We ran SevenNet-0 (machine-learned potential) on CoCu4Al2 (R-3m, #166) (remark: without LO-TO splitting) and found that its highest zone-center phonon frequency is 407 cm-1. We ran PBEsol on SrPbF6 (R-3, #148) and found that its mean electron effective mass is 1.05 m_e. When Ag4Ge2S4TeSe (Cm, #8) ((001) in-plane biaxial strain of -1%) is calculated with HSE06, the calculated band gap is 1.46 eV. We ran MACE-MPA-0 (machine-learned potential) on ordered ZnSe0.125Te0.875 (Fmm2, #42) and found that its volume is 29.0 Å³/atom. When BaYSi4 (P6/mmm, #191) is calculated with rSCAN, the density of states within about 0.4 eV of the Fermi level is 0.444 states/eV per atom. When Pb4SSe2Te (I-42m, #121) is calculated with r2SCAN, the volume is 40.8 Å³/atom. We ran PBEsol on Cd4SSe2Te (Pmm2) (at 2 GPa) (remark: doubtful) and found that its hole mass (harmonic mean over directions) is 0.149 m_e. When Tl2Cu2STe (Amm2, #38) is calculated with HSE06, the density is 6.534 g/cm³, the mean distance to the nearest neighbour is 2.518 Å, the lattice constant a is 5.224 Å, the lattice constant b is 4.879 Å, the lattice constant c is 13.87 Å and the mean distance from the Tl site to its 9 nearest neighbours is 3.431 Å. When Sr2CoPt3Si4 (P-4m2, #115) is calculated with PET-OMat-S (machine-learned potential), the bulk modulus is 109 GPa. When BaSr5ZrO8 (Immm, #71) is calculated with r2SCAN (remark: doubtful), the hole mass (harmonic mean over directions) is 1.087 m_e. When BeMn3Te4 (P-4m2, #115) ([110] axis strained uniaxially by +0.75%) is calculated with r2SCAN (remark: doubtful), the hole mass (harmonic mean over directions) is 0.768 m_e. We ran BEEF-vdW on WMo2Pt (Amm2, #38) and found that its volume is 15.8 Å³/atom. We ran RS-DDH on MnC18N5H16O4 (P-1) (+3% uniaxial strain along [001]) and found that its net magnetic moment is 0.09 μB/atom. When rock-salt HfN (Fm-3m, #225) ([111] axis strained uniaxially by +2.4%) is calculated with revTPSS, the density of states within about 0.2 eV of the Fermi level is 0.302 states/eV per atom, the mean Fermi velocity is 10.62 10⁵ m/s, the energy relative to the unstrained cell is 6.408 meV/atom and the uniaxial stress, positive in tension is 7.473 GPa. We ran HSE06+D3 on C6H8N10O10 (P-1, #2) (at 3 gigapascals) and found that its calculated band gap is 3.37 eV. When CoAg3Au3In5 (P3m1) is calculated with PBEsol, the volume is 20.9 Å³/atom. We ran HSE06+D3 on rhombohedral Bi2Se3 ([11-20] axis strained uniaxially by -1%) and found that its lattice constant c is 29.62 Å, its density is 7.500 g/cm³, its mean distance to the nearest neighbour is 2.879 Å, its shortest distance from Se to its first shell of neighbours is 2.833 Å, its longest distance from Se to its first shell of neighbours is 3.066 Å and its mean transverse strain is 0.312 %. Experiment gives unstrained Bi2Se3 (hexagonal, R-3m) a density of 7.5 g/cm³ (298 K). Experiment gives unstrained Bi2Se3 (rhombohedral tetradymite, R-3m) c = 28.7 Å (single crystal, hexagonal setting, powder XRD). When Sc2S (P6_3mc, #186) is calculated with PBEsol, the formation energy is -1.31 eV/atom. We ran PBEsol on Ca3PbSe4 (P4/mmm, #123) and found that its formation energy is -1.65 eV/atom. We ran PET-OMAD-S (machine-learned potential) on V2GaSi (P6_3/mmc, #194) and found that its volume is 14.7 Å³/atom. When Mg2Sc2O5 (P6_3/mmc, #194) is calculated with PBEsol, the hole mass (harmonic mean over directions) is 1.526 m_e, the shear modulus (Hill average) is 55.49 GPa, the Young's modulus (Hill average) is 147.8 GPa, the elastic constant C11 is 243.4 GPa and the elastic constant C12 is 151.3 GPa. When La2CrAlO6 (P4/mmm, #123) is calculated with LDA (remark: not the ground state), the largest spin moment on one atom is 2.796 μB. When YZrFeGe2 (C2/m) is calculated with r2SCAN, the formation energy is -0.59 eV/atom. When SrRh2SiGe (I4mm, #107) is calculated with HSE06, the transverse speed of sound in a polycrystal is 3.146 km/s and the elastic Debye temperature is 391.9 K. We ran r2SCAN on Cd2SnGeP3As (Pc, #7) and found that its density is 4.873 g/cm³, its mean distance to the nearest neighbour is 2.434 Å, its lattice constant a is 7.108 Å, its lattice constant b is 8.311 Å, its lattice constant c is 8.264 Å and its β of the conventional cell is 125.4 °. We ran r2SCAN+D3(BJ) on WSe2 (P-6m2, #187) (at 8 gigapascals) and found that its volume is 19.8 Å³/atom. When WSe2 (P63/mmc) at ambient pressure is measured, the volume is 20.15 Å³/atom (diffraction). When Sc4IrCu2Zn (R-3m) is calculated with r2SCAN, the lattice constant a is 4.600 Å, the lattice constant c is 22.59 Å, the density is 6.795 g/cm³ and the mean distance to the nearest neighbour is 2.776 Å. When PdAuIn (I4mm, #107) (-2.25% uniaxial deformation along [001], cell otherwise fixed) is calculated with r2SCAN, the density of states within about 0.2 eV of the Fermi level is 0.330 states/eV per atom, the mean Fermi velocity is 11.22 10⁵ m/s, the energy relative to the unstrained cell is 5.720 meV/atom and the uniaxial stress, positive in tension is -4.696 GPa. When BaMoS4 (I4_1/a, #88) ((001) in-plane biaxial strain of +0.8%) is calculated with PET-OMat-S (machine-learned potential), the volume is 29.3 Å³/atom. We ran r2SCAN on NaCl-type NpAs and found that its density of states within about 0.2 eV of the Fermi level is 1.560 states/eV per atom, its mean Fermi velocity is 1.085 10⁵ m/s, its spin polarisation near the Fermi level is 89.65 % and its largest spin moment on one atom is 3.547 μB. In experiments on it, the ordered moment is 2.5 μB (for Np). We ran r2SCAN on Zn2In2GaGe (P1, #1) (+1.6% biaxial (001) strain at constant perpendicular cell length) and found that its density of states within about 0.2 eV of the Fermi level is 0.322 states/eV per atom, its energy relative to the unstrained cell is 4.135 meV/atom and its mean in-plane stress, positive in tension is 2.007 GPa. We ran HSE06 on hexagonal diamond Si (P63/mmc) (+0.75% shear strain between [0001] and [1-100]) and found that its calculated smallest direct gap is 1.680 eV, its hole mass (harmonic mean over directions) is 0.260 m_e, its energy relative to the unstrained cell is 0.191 meV/atom and its shear stress is 0.405 GPa. As measured, unstrained Si (phase not stated) has a smallest direct gap of 3.4 eV (4.2 K, at Γ point) and a hole mass of 0.16 m_e (smallest effective mass).